Computed values

Stillinger-Weber (force field) run on WMoS4, sheet, +1% uniaxial strain in its plane, at right angles to a shortest lattice vector (remark: without LO-TO splitting) finished: highest optical phonon frequency at Γ = 498 cm⁻¹
WC run on Pb2AsVO6 (Amm2) finished: directional harmonic mean hole mass ⟨1/mh*⟩⁻¹ = 0.576 m₀
MACE-MPA-0 (machine-learned potential) run on anatase-type tin(IV) oxide (I4_1/amd) finished: energy difference ΔE with respect to the P63/mmc phase = -393.5 meV per atom
DFT-PBEsol run on ordered Hg0.5Zn0.5S (P3m1), on the lattice of HgZnSe2 (remark: without LO-TO splitting) finished: highest optical phonon frequency at Γ = 259 cm⁻¹
DFT-PBEsol run on Sn3Si5 (Cmm2) finished: G_Hill = 39.11 GPa, VRH Young's modulus = 98.46 GPa, Poisson's ratio (Hill) = 0.259, empirically predicted hardness HV = 5.905 GPa, polycrystalline longitudinal sound velocity = 5.387 km/s, transverse acoustic velocity vT in polycrystalline form = 3.073 km/s
r²SCANh run on tetragonal lead(II) titanate (P4mm), +1% biaxial strain in the (001) plane finished: theoretical minimum direct band gap = 4.014 eV
DFT (r2SCAN) run on hafnium(III) nitride (P6_3/mmc), +1% biaxial strain in the (0001) plane (remark: doubtful: it includes the strain energy of another functional's geometry) finished: energy difference ΔE with respect to the unstrained lattice = 3.653 meV per atom
PBE+D3(BJ) run on Sb2S3 (Pnma), +1.5% uniaxial strain along [010], other dimensions held finished: mean distance to the closest neighbouring atom = 2.543 Å, shortest bond length from S to its first coordination sphere = 2.498 Å, longest S–neighbour distance in the first coordination sphere = 2.681 Å
PET-MAD-S 1.6 (machine-learned potential) run on WC-type molybdenum mononitride finished: bulk modulus B0 = 261 GPa [experimental value: MoN (P63mc): bulk modulus = 345 GPa (powder, synchrotron X-ray diffraction in a diamond anvil cell)]
hybrid DFT (HSE06) run on HfSnO4 (P-4m2), on the lattice of HfTiO4 finished: theoretical minimum direct band gap = 3.903 eV
MACE-MPA-0+D3(BJ) (machine-learned potential) run on Hf4S7Se (P3m1), -2.25% biaxial strain in the (0001) plane finished: energy difference ΔE with respect to the unstrained lattice = 12.79 meV per atom, mean biaxial stress (tension positive) = -4.338 GPa
DFT (r2SCAN) run on KLaZr2Se6 (P4/mmm), at 4.5 GPa finished: cell volume per atom = 26.7 Å³/atom